Simulation summary

tetragonal BaPbZr2O6 (P4/mmm), -4.5% uniaxial strain parallel to [110]; PET-OMAD-S (machine-learned potential); volume per atom: 14.1 Å^3/atom
Sn2Pb3Ge5 (I-4m2); DFT (PBE); second-order elastic constant C33: 58.30 GPa; second-order elastic constant C44: 27.02 GPa; Poisson's ratio from the Hill-averaged bulk and shear moduli: 0.268; longitudinal acoustic velocity (polycrystalline average): 3.270 km/s; vt (polycrystal): 1.840 km/s; θD^el: 191.3 K
monoclinic Ag2CuSn (P21/m), biaxial ε∥ = -1.5%, (010) plane; MACE-MPA-0 (machine-learned potential); volume per atom: 17.6 Å^3/atom
hexagonal ordered Sn0.5Si0.5O2 (P63), biaxial ε∥ = -3%, (0001) plane; DFT (PBE); ε⊥ (normal to the (0001) plane): 1.190 %
orthorhombic GaAl2P3 (Imm2), lattice fixed to that of GaAl2As3; PBE0@PBE; calculated band gap Eg: 3.08 eV
wurtzite GaN (P63mc); DFT (PBE); static k value: 10.9; vs measured: static permittivity = 9 (wurtzite)
trigonal Al3NP2 (P3m1); PBE0; calculated min. direct gap: 1.553 eV
tetragonal BaCaHfZrO6 (I-4), biaxial ε∥ = +1%, (100) plane; DFT (PBEsol); electron band mass: 1.22 m_0
tetragonal Hf2SnSiO8 (I-4m2), -4.5% biaxial (110) strain at constant perpendicular cell length; DFT (PBEsol) (remark: doubtful); hole effective mass (harmonic mean over directions): 1.505 m_0
γ-CuTi-type ZrAg; rev-vdW-DF2; volume per atom: 20.0 Å^3/atom; vs measured: volume = 19.85 Å³/atom (diffraction)
body-centered cubic Ti; DFT (PBEsol); density of states within about 0.2 eV of the Fermi energy: 2.157 states/eV per atom; mean Fermi speed: 3.112 10⁵ m/s
Heusler Ni2MgSn; DFT (PBE); formation energy per atom: -0.28 eV atom⁻¹
BiRuTi2O6 (R3), at 5 GPa; RPBE; density of states within about 0.2 eV of the Fermi energy: 0.304 states/eV per atom
rhombohedral NaBiS2 (R-3m), biaxial ε∥ = -0.8%, (0001) plane; HSE06@PBE; calculated band gap Eg: 2.17 eV; vs measured: NaBiS2 (alloy, Fm-3m): band gap = 1.4 eV (nanostructure, optical absorption)
TaSi2C3 (P3m1); r2SCAN meta-GGA (remark: doubtful: it includes the strain energy of another functional's geometry); formation energy per atom: -0.10 eV atom⁻¹
tetragonal ZrS2 (I41/amd); DFT-LDA; volume per atom: 22.0 Å^3/atom
hexagonal TaRu2N3 (P-6m2); PET-OMat-S (machine-learned potential); softest optical mode frequency at q = 0 (negative if unstable): -182.0 cm-1
B2 NbRu; WC; volume per atom: 15.6 Å^3/atom; vs measured: volume = 16.14 Å³/atom (diffraction)
NiRu (P4/mmm); DFT (PBE); density of states within about 0.2 eV of the Fermi energy: 1.431 states/eV per atom; mean Fermi speed: 3.551 10⁵ m/s
orthorhombic BaSrSnZrO6 (Pmmm); DFT (PBEsol) (remark: doubtful); hole effective mass (harmonic mean over directions): 1.156 m_0
trigonal ordered ZnS0.5Se0.5 (P3m1); HSE06@PBE; calculated min. direct gap: 2.335 eV
hexagonal Mg2Ni (P6222); DFT-LDA; density of states within about 0.4 eV of the Fermi energy: 0.490 states/eV per atom
HfTi3Si8 (Imm2), +4.5% shear strain between [001] and [010]; MACE-MPA-0 (machine-learned potential); E_strained − E_unstrained: 9.608 meV atom⁻¹; shear stress: 4.613 GPa
ScZrVMn (Pmmm); DFT (PBEsol) (remark: not the ground state); density of states within about 0.2 eV of the Fermi energy: 1.411 states/eV per atom; mean Fermi speed: 2.367 10⁵ m/s; spin polarization near the Fermi level: -34.12 %; maximum site-projected spin moment: 1.734 μB
trigonal GeSbCl (P3m1); HSE06 hybrid DFT; calculated band gap Eg: 0.00 eV
Hf2Ni2Al (P4/mbm), +0.8% biaxial strain in the (001) plane; DFT (PBE); a: 7.039 Å; c: 3.268 Å; theoretical density: 10.28 g cm⁻³; mean nearest-neighbor separation: 2.606 Å; minimum first-shell coordination distance d_min of Hf: 2.595 Å; longest Hf–neighbour distance in the first coordination sphere: 2.673 Å
LuYAl2O6 (Imm2); HSE06 hybrid DFT; calculated min. direct gap: 6.164 eV
tetragonal K2CdH2Br2 (P4/mmm); PBE+D3(BJ); hole effective mass (harmonic mean over directions): 0.483 m_0
rhombohedral HfSi4C3Ge2 (R3m); rev-vdW-DF2; theoretical density: 5.490 g cm⁻³; mean nearest-neighbor separation: 2.102 Å; a: 3.069 Å; c: 52.52 Å; Hf-site bond distance averaged over the first neighbor shell: 2.169 Å
orthorhombic ordered In0.8Al0.2P (Imm2); DFT (PBE); longest In–neighbour distance in the first coordination sphere: 2.586 Å
CsCl-type RuSi (Pm-3m); PET-OMAD-S (machine-learned potential); G_Hill: 113.6 GPa; VRH Young's modulus: 295.8 GPa; second-order elastic constant C11: 455.3 GPa; second-order elastic constant C12: 146.8 GPa; second-order elastic constant C44: 92.35 GPa; Poisson's ratio from the Hill-averaged bulk and shear moduli: 0.302
LiMgZnMn3O8 (R3m), -2.25% biaxial strain in the (0001) plane; optB88-vdW; density of states within about 0.4 eV of the Fermi energy: 0.202 states/eV per atom; spin polarization near the Fermi level: -97.13 %; maximum site-projected spin moment: 2.393 μB